Computed values

With DFT (r2SCAN), we obtain for RbB2PO6 in I41/acd a formation energy of -2.5 eV atom⁻¹.
With hybrid DFT (HSE06), we obtain for the silver copper tantalum sulfide Ag2CuTaS4 in P-42m a formation energy of -0.7 eV atom⁻¹.
With r2SCAN+rVV10, we obtain for FeAsSe in P21/c a formation energy of -0.3 eV atom⁻¹.
With DFT (r2SCAN), we obtain for RhIr2Sn3 intermetallic in Pnma a formation energy of -0.3 eV atom⁻¹.
With DFT (r2SCAN), we obtain for Mg2GaO2(BO3) in C2/c a formation energy of -2.6 eV atom⁻¹.
Calculations on the sodium chloride NaCl in P63/mmc with DFT (r2SCAN) yield a formation energy of -2.1 eV atom⁻¹. As measured, NaCl (Fm-3m) has a formation enthalpy of -411.15 kJ/mol (298.15 K).
With DFT (r2SCAN), we obtain for Cs3Ca2Mo2O8(AsO4) in C2/c a formation energy of -2.4 eV atom⁻¹.
Calculations on β-Na2S2 with r2SCAN+rVV10 yield a formation energy of -1.0 eV atom⁻¹. In the lab, it shows a formation enthalpy of -398 kJ/mol (powder, 298.15 K, experimental value quoted from the National Bureau of Standards tables).
Calculations on Li2Be2AsP in P4/nmm with DFT (r2SCAN) yield a formation energy of -0.6 eV atom⁻¹.
Calculations on the scandium zinc aluminum germanide Sc3Zn2Al6Ge in Pmmm with DFT (PBEsol) yield a formation energy of -0.5 eV atom⁻¹.
Calculations on Ba2PN3 in Cmce with r2SCAN+rVV10 yield a formation energy of -1.2 eV atom⁻¹.
Calculations on NaLi3Cu2Sn2 intermetallic in I-42d with DFT (r2SCAN) yield a formation energy of -0.2 eV atom⁻¹.
Calculations on Na5Ba4SrMg5Ga5Se20 in P1 with DFT (r2SCAN) yield a formation energy of -1.4 eV atom⁻¹.
With DFT (r2SCAN), we obtain for PaNiSn intermetallic in F-43m a formation energy of -0.5 eV atom⁻¹.
With BEEF-vdW, we obtain for AlTiNbO6 in Pc a formation energy of -2.9 eV atom⁻¹.
With DFT (r2SCAN), we obtain for Hg2Cd intermetallic in Pnnm a formation energy of 0.0 eV atom⁻¹.